Task: estimate the r²SCAN result for MgZn4O5 (C2/m) (-1% biaxial strain in the (001) plane).
Answer: computed smallest direct gap 2.404 eV
Experimentally, Zn0.8Mg0.2O (alloy, Fm-3m) has a smallest direct gap of 4.73 eV (film, abstract says band gap).

Q: What does r²SCAN give for PtCu5Al2 (#166) (at 4 GPa)?
A: The relative volume change is -2.243 %.

Q: What does r²SCAN give for In2SnO5 (#62)?
A: The effective mass of electrons is 0.22 m_0.

Task: estimate the GGA-PBE result for CsRbO (#216) (-1% biaxial strain in the (001) plane).
Answer: effective mass of electrons 0.34 m_0